Gd5Si3 (#193) by rVV10 => volume per atom 26 Å^3/atom; vs experiment: volume = 25.19 Å³/atom (diffraction)
PbVO3Cl (Pnma) by PBE0 => volume per atom 17 Å^3/atom
blue gold (AuIn2) by revPBE => volume per atom 26 Å^3/atom; vs experiment: volume = 22.91 Å³/atom (diffraction)
CsBa2SnS4Cl (#14) by revPBE => volume per atom 34 Å^3/atom; vs experiment: volume = 30.44 Å³/atom (153 K, diffraction)